Computed values

Experimentally, ZnPrAsO (P4/nmm) has a band gap of 1.9 eV (optical). Within hybrid DFT (HSE06), ZnPrAsO [P4/nmm] (remark: 4f levels left out) is found to have a theoretical lowest direct bandgap of 1.52 eV.
Na3LiMo6Se8 [P-1] was studied in hybrid DFT (HSE06), where its theoretical lowest direct bandgap equals 1.92 eV and its theoretical Eg^SOC equals 1.81 eV.
orthorhombic cesium lead bromide was studied in r2SCAN+rVV10, where its theoretical lowest direct bandgap equals 2.33 eV.
Measurements on V2O3 (R-3c) find a density of 4.87 g/cm³ (293 K). Measurements on V2O3 (C2/c) find a band gap of 0.6 eV (at an unstated temperature). Within hybrid DFT (HSE06), corundum-type V2O3 [R-3c] is found to have a theoretical lowest direct bandgap of 2.15 eV, a mass per unit volume of 4.95 g/cm^3 and an E_compound − E_competing phases of 7 meV per atom.
MgLi2SiTe2Se2 [Pmn21] was studied in hybrid DFT (HSE06), where its theoretical lowest direct bandgap equals 2.10 eV and its theoretical Eg^SOC equals 2.04 eV.
Within hybrid DFT (HSE06), In2Mg2SeS4 [P-3m1] is found to have a theoretical lowest direct bandgap of 1.34 eV and a theoretical Eg^SOC of 1.21 eV.
Mg4Sb2O9 [P-3c1] was studied in hybrid DFT (HSE06), where its theoretical lowest direct bandgap equals 3.93 eV, its theoretical Eg^SOC equals 3.92 eV, its mass per unit volume equals 4.95 g/cm^3 and its E_compound − E_competing phases equals 38 meV per atom.
Within hybrid DFT (HSE06), Tm3BO6 [Cmc21] (remark: 4f levels left out) is found to have a theoretical lowest direct bandgap of 6.45 eV and a theoretical Eg^SOC of 6.35 eV.
ZrPtO4 [P-421m] was studied in hybrid DFT (HSE06), where its theoretical lowest direct bandgap equals 2.90 eV.
SnTi3O8 [Cmmm] was studied in r2SCAN+U, where its theoretical lowest direct bandgap equals 2.35 eV.
BiNaSe2 [R-3m] was studied in hybrid DFT (HSE06), where its theoretical lowest direct bandgap equals 1.81 eV.
TlLiBr4 [P21/c] was studied in hybrid DFT (HSE06), where its theoretical lowest direct bandgap equals 2.70 eV.